First-principles data

## Sc5SeS5 in C2/m
DFT-r2SCAN results
heat of formation: -2.1 eV per atom

## BaO3Zn2 in Immm, No. 71
TASK results
theoretical energy difference ΔEg between the smallest direct and fundamental band gaps in TASK: 0.57 eV

## InNaTe2 in I-42d, No. 122
a fit to the RPA's screening (on r2SCAN's bands) results
inverse screening length μ: 1.06 Å⁻¹

## Li3Mg4Ni in P4/mmm, No. 123
DFT-r2SCAN results
volume per atom: 18 Å³/atom

## Ba3Nb2S7 in I4/mmm, No. 139
anisotropic Eliashberg theory in PBEsol results
critical temperature within the anisotropic Migdal–Eliashberg formalism: 0.1 K

## Bi3In4Pb in I4/mcm, No. 140
DFT-r2SCAN results
modulus of elasticity in shear: 10 GPa
Young's modulus: 27 GPa

## BiMg2O6V in Pnma, No. 62
DFT-r2SCAN results
theoretical bandgap energy: 3.7 eV

## Al5As3S3 in Cm, No. 8
r2SCAN+rVV10 results
net magnetization: 0.0 Bohr magnetons per atom

## AsAu3Se4 in Pmn21, No. 31
DFT-HSE06 results
theoretical minimum direct band gap: 0.37 eV

## Ba3Cr2S6 in R-3c, No. 167
Boltzmann equation in r2SCAN results
fraction of the phonon thermal conductivity carried by interband tunneling at room temperature (r2SCAN BTE): 11.06 %
mean relative phonon linewidth at room temperature (r2SCAN): 2.2 %

## Zr4C3N in R-3m
DFT-r2SCAN results
intraband plasma energy at the r2SCAN level: 4.37 eV
electrical resistivity of a square nanowire 8 nm wide at room temperature (r2SCAN): 33.7 μΩ·cm
phonon-limited resistivity at 77 K from the Ziman formula (r2SCAN): 0.81 μΩ·cm
Drude relaxation time at room temperature (r2SCAN): 18.2 fs
temperature coefficient of resistivity (TCR) due to electron-phonon scattering at room temperature, calculated with r2SCAN: 0.500 % per K
ratio of the largest to the smallest principal resistivity: 1.97

## chalcopyrite AgAlSe2 in I-42d, No. 122, gap: HSE06, wavelength: 193, period: 100, width: 30, height: 300
Meep, on r2SCAN+rVV10 with the gap of HSE06 results
TM transmittance of the wire-grid polarizer at 193 nm: 7 %

## zincospiroffite (O8Te3Zn2)
DFT-HSE06 results
volume per atom: 15 Å³/atom
measured: volume 14.82 Å³/atom (diffraction)

## Hg2PbSiP4 in I-4
DFT-HSE06 results
theoretical bandgap energy: 0.6 eV

## HfK2Te3 in C2/m, No. 12
DFT-r2SCAN results
volume per atom: 35 Å³/atom

## Li2Se2 in P63/mmc, No. 194
DFT-r2SCAN results
volumetric mass density: 3.65 g/cm³
decomposition energy (negative if stable): 60 meV/atom
cohesion energy: 3.07 eV per atom